Task: estimate the r²SCAN result for Sr3SiH2 (space group Cmcm).
Answer: formation enthalpy -0.51 eV/atom

Task: estimate the r²SCAN+D3(BJ)-ATM result for HfZrNbSb (space group I4/mmm).
Answer: D(E) averaged from about 0.2 eV below to about 0.2 eV above E$_F$ 0.558 states/eV per atom

Task: estimate the r²SCAN+D3(BJ) result for C$_{42}$H$_{24}$N$_{16}$O$_2$ (space group #2).
Answer: lattice parameter a 6.978 Å, cell parameter along the b axis 11.19 Å, unit cell dimension c 11.33 Å, D$_{calc}$ 1.482 g cm⁻³ and ⟨d$_{NN}$⟩ 1.145 Å
In the lab, it shows a = 7.001, b = 11.197, c = 11.545 Å (single crystal, 200 K, single-crystal X-ray diffraction, on the paper's own axes).

Task: estimate the r²SCAN result for SnGe3Si6 (space group R3m) (remark: doubtful: the gap is so narrow that the bands may be inverted).
Answer: hole conductivity effective mass (directional harmonic mean) 0.182 mₑ

Task: estimate the LDA result for Mn7Co (space group R-3m).
Answer: total magnetic moment per atom 3.34 Bohr magnetons per atom

Q: What does PBEsol give for BaMg$_2$O$_3$ (space group #71)?
A: The formation enthalpy is -2.68 eV/atom.

Task: estimate the v2-sregTM result for montroydite (mercuric oxide).
Answer: theoretical minimum direct band gap 1.778 eV

Q: What does r²SCAN give for HgMnSeTe (space group P3m1) (on the lattice of HgZnSeTe)?
A: The total magnetic moment per atom is 1.25 Bohr magnetons per atom.

Task: estimate the r²SCAN result for C$_3$Si$_2$Sn$_7$ (space group #156) (at p = 6 GPa).
Answer: (V − V$_0$)/V$_0$ -9.011 %

Q: What does TASK give for CaSrO4 (space group C2/m) (at 12 GPa) (remark: doubtful)?
A: The hole conductivity effective mass (directional harmonic mean) is 2.135 mₑ.

Q: What does EAM (force field) give for CoNi$_5$ (space group #65)?
A: The bulk elastic modulus is 180 GPa.

Task: estimate the r²SCAN+D3(BJ) result for Ba2SrCl6 (space group P-62m).
Answer: theoretical minimum direct band gap 4.866 eV

Q: What does PET-OMat-S (machine-learned potential) give for In$_6$MgSc (space group #123) (remark: without LO-TO splitting)?
A: The highest Γ-point phonon frequency is 162 1/cm.

Q: What does PBEsol give for Hf$_6$NO (space group #143)?
A: The formation enthalpy is -1.22 eV/atom.

Task: estimate the r²SCAN result for Pd$_3$W (space group #223).
Answer: bulk elastic modulus 242 GPa

Task: estimate the PBEsol result for BeCd$_5$SSe$_5$ (space group #156).
Answer: hole conductivity effective mass (directional harmonic mean) 0.228 mₑ and median of the optical transition energies 4.788 eV

Task: estimate the PBEsol+SOC result for CCoPdY$_2$ (space group #123).
Answer: D(E) averaged from about 0.2 eV below to about 0.2 eV above E$_F$ 0.483 states/eV per atom

Task: estimate the HSE06 result for Ca3Sc3Sn2TaO14 (space group P321) (at 6 GPa).
Answer: (V − V$_0$)/V$_0$ -5.002 %

Task: estimate the r²SCAN result for Sc3Hf2TaRu6 (space group Cmmm).
Answer: D(E) averaged from about 0.4 eV below to about 0.4 eV above E$_F$ 0.333 states/eV per atom, arithmetic mean of the Voigt and Reuss shear moduli 98.74 GPa, E$_{Hill}$ 252.2 GPa, polycrystalline Poisson's ratio ν (Hill average) 0.277, v$_L$ (polycrystal) 5.445 km s⁻¹ and polycrystalline transverse sound velocity 3.023 km s⁻¹

Q: What does rVV10 give for C$_4$H$_8$N$_{10}$O$_8$ (space group #2)?
A: The volume is 9.7 Å³ per atom.
In experiments on it, the volume is 9.79 Å³/atom (296 K, diffraction).

Q: What does evGW0@PBEsol give for phosphorus trifluoride (space group #40) (at p = 4 GPa)?
A: The theoretical minimum direct band gap is 10.09 eV.

Task: estimate the PBEsol result for SSeSrZn (space group #160).
Answer: conduction-band effective mass 0.15 mₑ

Q: What does r²SCAN give for CdPb$_6$S$_7$ (space group #139) (ε$_{biax}$ = -0.5% in the (001) plane)?
A: The lattice strain perpendicular to the (001) planes is 0.138 %.

Q: What does MACE-MPA-0 (machine-learned potential) give for Ca2Zr2N5 (space group P4/mmm) (remark: without LO-TO splitting)?
A: The highest Γ-point phonon frequency is 783 1/cm.

Task: estimate the r²SCAN result for AsBaHfO$_8$P (space group #8) (ε$_{biax}$ = +2.4% in the (100) plane).
Answer: conduction-band effective mass 0.71 mₑ

Task: estimate the r²SCAN-L result for Nb$_2$Pd$_3$Pt (space group #25) (ε$_{biax}$ = -1.5% in the (100) plane).
Answer: D(E) averaged from about 0.2 eV below to about 0.2 eV above E$_F$ 0.629 states/eV per atom

Q: What does r²SCAN give for InRu$_2$Y$_3$ (space group #123) (+2% strain applied along the [100] axis)?
A: The volume is 22.1 Å³ per atom.

Task: estimate the optB88-vdW result for SrMoCO2 (space group P4/mmm) (remark: doubtful: it includes the strain energy of another functional's geometry).
Answer: formation enthalpy -1.62 eV/atom

Task: estimate the HSE06 result for Cu$_4$IrNb (space group #216) (remark: without LO-TO splitting).
Answer: highest Γ-point phonon frequency 384 1/cm

Task: estimate the PET-OMat-S (machine-learned potential) result for AgAl$_2$Cu$_3$Mo$_2$ (space group #99).
Answer: volume 14.2 Å³ per atom

Q: What does HSE06 give for an isolated sheet of Bi$_2$SSb$_2$Te$_5$?
A: The IP is 5.31 eV.

Task: estimate the PET-OMat-S (machine-learned potential) result for In$_4$IrLu$_5$ (space group #123) (remark: without LO-TO splitting).
Answer: highest Γ-point phonon frequency 136 1/cm